Simulation summary

Calculations on wurtzite cadmium sulphide (-0.8% biaxial strain in the (0001) plane) with Stillinger-Weber (force field) (remark: without LO-TO splitting) yield a highest Γ-point phonon frequency of 387 cm-1. Measurements on CdS (F-43m) find a highest zone-centre phonon of 246 cm⁻¹ (film, 4.1 nm, 100 K, in situ resonant Raman).
Calculations on C$_4$W$_3$Zr (No. 166) with DFT (PBEsol) (remark: without LO-TO splitting) yield a highest Γ-point phonon frequency of 680 cm-1.
Calculations on ZrO$_2$ (zirconium dioxide) (No. 137) (+2% uniaxial strain along [110]) with DFT (PBEsol) (remark: without LO-TO splitting) yield a highest Γ-point phonon frequency of 636 cm-1. In experiments on unstrained ZrO2 (tetragonal, P42/nmc), the highest zone-centre phonon is 648 cm⁻¹ (powder, Raman spectroscopy).
With DFT (PBE), we obtain for VC (vanadium monocarbide) (No. 194) (remark: without LO-TO splitting) a highest Γ-point phonon frequency of 722 cm-1.
Calculations on GaSe$_8$W$_4$ (No. 216) with SevenNet-l3i5 (machine-learned potential) (remark: without LO-TO splitting) yield a highest Γ-point phonon frequency of 281 cm-1.
Calculations on Al$_3$As$_5$Ga$_5$P$_3$ (No. 156) with PET-OMAD-S (machine-learned potential) (remark: without LO-TO splitting) yield a highest Γ-point phonon frequency of 426 cm-1.
With PET-OMAD-S (machine-learned potential), we obtain for CaGaLi$_3$Te$_4$ (No. 215) (remark: without LO-TO splitting) a highest Γ-point phonon frequency of 391 cm-1.
Calculations on α-NiS (P63/mmc) (-1% uniaxial strain along [1-100]) with DFT (LDA) (remark: without LO-TO splitting) yield a highest Γ-point phonon frequency of 309 cm-1. As measured, unstrained NiS (R3m) has a highest zone-centre phonon of 370 cm⁻¹ (Raman).